With PBEsol, we obtain for Li2ZrN2 in P-3m1 (-1% uniaxial strain along [11-20]) a lowest q = 0 optical phonon frequency ν_opt (minus sign if imaginary) of 210.7 cm-1, a κl,avg (300 K) of 14.42 W/m-K, a κ_lat ⊥ c at 300 K of 17.83 W/m-K, a c-axis phonon thermal conductivity κph at T = 300 K of 7.597 W/m-K and an isotropic average of the lattice thermal conductivity tensor at 300 K in the absence of isotopic disorder of 14.82 W/m-K.
With HSE06, we obtain for PbFI in P4/nmm a computed lowest direct band-gap energy E_dir of 2.765 eV.
With PBEsol, we obtain for vacancy-ordered double perovskite Rb2SnCl6 (at p = 1.5 GPa) a volume of 26.1 Å³ per atom. When Rb2SnCl6 (Fm-3m) at ambient pressure is measured, the volume is 28.94 Å³/atom (diffraction).
With LDA+SOC, we obtain for zinc blende GaP (at p = 0.5 GPa) a computed bandgap energy of 1.41 eV. As measured, GaP (F-43m) at ambient pressure has a band gap of 2.27 eV.